Computed values

| Crystal | Space group | Case | Method | Remark | Result | experiment |
|---|---|---|---|---|---|---|
| ordered Hf0.25Zr0.75O2 | C2/m | uniaxially strained by -4.5% along [010] | PBE0@PBE | - | calculated smallest direct gap 6.218 eV | - |
| Cr3PdN | Pm-3m | - | GGA-PBEsol | doubtful | density 8.456 g/cm³; mean distance to the nearest neighbour 2.050 Å; lattice constant a 3.786 Å; mean distance from the Cr site to its 2 nearest neighbours 1.893 Å | a = 3.889 Å (experimental column of Table 9.1) |
| ZnTeO4 | Pnma | - | PBE+D3(BJ) | doubtful: it includes the strain energy of another functional's geometry | energy of formation -1.02 eV/atom | - |
| YGaAl2N4 | P3m1 | uniaxially strained by -3% along [0001] | GW (G0W0@PBE) | - | calculated band gap 3.04 eV | - |
| LaIr3Ge2 | P6/mmm | - | optB88-vdW | - | density of states within about 0.2 eV of the Fermi level 0.362 states/eV per atom | - |
| InGaAlAs3 | P3m1 | - | GGA-PBEsol | - | shear modulus (Hill average) 35.08 GPa; Young's modulus (Hill average) 89.12 GPa; elastic constant C11 116.3 GPa; elastic constant C12 40.19 GPa; elastic constant C13 34.73 GPa | - |
| Cd3AsP | Cmme | - | GGA-PBE | - | volume 25.7 Å³/atom | - |
| half-Heusler CdCuSb | - | - | PBE+D3 | - | volume 20.7 Å³/atom | - |
| ordered Ba0.5Ca0.5Al3.5Ga0.5 | P2 | biaxial ε∥ = -2%, (010) plane | GGA-PBE | - | lattice constant a 6.199 Å; lattice constant b 6.463 Å; lattice constant c 6.301 Å; density 3.283 g/cm³; mean distance to the nearest neighbour 2.768 Å; shortest distance from Ca to its first shell of neighbours 3.339 Å | - |
| Co3Pt2Cu3 | P4mm | - | PET-OMat-S (machine-learned potential) | - | elastic constant C44 98.01 GPa; Poisson's ratio (Hill average) 0.313; longitudinal speed of sound in a polycrystal 4.644 km/s; transverse speed of sound in a polycrystal 2.424 km/s; elastic Debye temperature 347.2 K | - |
| CsLiZnF4 | P4/mmm | at a pressure of 8 GPa | GGA-PBE | - | calculated band gap 4.04 eV | - |
| ordered Ge0.9Si0.1 | R3m | - | r2SCAN+rVV10 | - | hole mass (harmonic mean over directions) 0.072 m_e | - |
| Ti2GaSeS2 | C2 | +1.2% uniaxial strain along [010] | GGA-PBEsol | - | lattice constant a 7.465 Å; lattice constant b 6.003 Å; lattice constant c 4.630 Å; density 5.234 g/cm³; mean distance to the nearest neighbour 2.468 Å; shortest distance from Ga to its first shell of neighbours 2.461 Å | - |
| Mg3Bi | Pm-3m | at the lattice parameters of Mg3Sb | r²SCAN | doubtful | mean Fermi velocity 10.13 10⁵ m/s | - |
| Ga2AsCl | Pmn2_1 | biaxial ε∥ = -2%, (001) plane | GGA-PBEsol | - | longest distance from Cl to its first shell of neighbours 2.546 Å; strain normal to the (001) plane 1.977 % | - |
| ZrSi2Ge3 | P3m1 | - | GGA-PBE | doubtful: the gap is so narrow that the bands may be inverted | mean electron mass 0.47 m_e | - |